First-principles data

Compound; Space group; Method; Remark; Result; lab value
Cs2TlPb2; No. 15; GGA-PBE; -; volume 55.9 Å³/atom; -
GdOsSi; No. 129; r²SCAN; -; "largest atomic moment 7.22 μB; magnetisation 1.50 T; size of the spin polarisation at Fermi level 3 %; lead of parallel spins over the best other order 20 meV per magnetic atom"; -
K2V4O11; No. 12; r2SCAN+rVV10; -; bulk modulus 64 GPa; -
Cs2CdSn; No. 63; HSE; -; calculated band gap 0.63 eV; -
Li7VN4; No. 121; the RPA on the volume (on PBEsol's orbitals); -; volume by the RPA 9.18 Å³ per atom; Li7VN4 (P42/nmc): volume = 9.29 Å³/atom (diffraction)
KAlTe2; No. 140; r²SCAN; -; "density 4.07 g/cm³; cohesive energy 3.21 eV/atom"; -
Y3Co6Sn5; No. 71; GGA-PBE; -; "density 7.78 g/cm³; energy above competing phases 25 meV/atom; cohesive energy 4.53 eV/atom; states at Fermi level 0.88 per eV per atom"; -
LiNiBeSi; No. 139; r²SCAN; -; net moment 0.00 μB/atom; -
CoBr2; No. 122; a study of an altermagnet's splitting in HSE06 (with r2SCAN's k-mesh correction); from a coarse k-mesh; mean altermagnetic splitting in HSE06 0.020 eV; -
rock-salt NbC; Fm-3m; GGA-PBE; -; energy of formation -0.54 eV/atom; formation enthalpy = -0.72 eV/atom (298 K)
Nb5Al3B; P63/mcm; r²SCAN; -; calculated band gap 0.00 eV; -
Co2VO4; No. 141; r2SCAN+rVV10; -; "density 5.48 g/cm³; energy above competing phases 58 meV/atom; cohesive energy 5.56 eV/atom"; -